Calculated properties

MgZnO2 (P3m1), at 16 GPa | DFT-r2SCAN | mean atomic volume 10.2 A^3/atom
CGeSiSn (Pmm2) | PET-MAD-S 1.6 (machine-learned potential) (remark: doubtful: it relaxed to a cell whose proportions differ from the given one's by over 8%) | mean atomic volume 18.1 A^3/atom
AlCu (Pm-3m), relaxed from the CsCl structure type | WC | mean atomic volume 12.9 A^3/atom [experiment: AlCu (C2/m): volume = 14.03 Å³/atom (diffraction)]
CaNb2O6Pb (P4/mmm) | PET-OMat-S (machine-learned potential) | mean atomic volume 13.6 A^3/atom
Cd5HgS2Se4 (P3m1) | Stillinger-Weber (force field) | mean atomic volume 26.8 A^3/atom
IrO4Ru (Cmmm) | DFT (LDA) | mean atomic volume 10.2 A^3/atom
GeSb2Se2Te2 (R-3m), +1.5% isotropic strain within the (0001) plane | DFT-r2SCAN | mean atomic volume 27.7 A^3/atom
Mo2W (P-3m1), +2.4% isotropic strain within the (0001) plane | EAM (force field) | mean atomic volume 16.2 A^3/atom
CHfWZr (P-6m2), ε_[0001] = -3%, uniaxial | PET-OMat-S (machine-learned potential) | mean atomic volume 16.2 A^3/atom
ordered Sc2Se0.75Te0.25 (P3m1) | PBE+D3(BJ) | mean atomic volume 22.5 A^3/atom
ordered Ga0.5Al0.5P (P3m1) | PBE+D3 | mean atomic volume 20.6 A^3/atom
Co3Pd2 (I4/mmm) | EAM (force field) | mean atomic volume 12.7 A^3/atom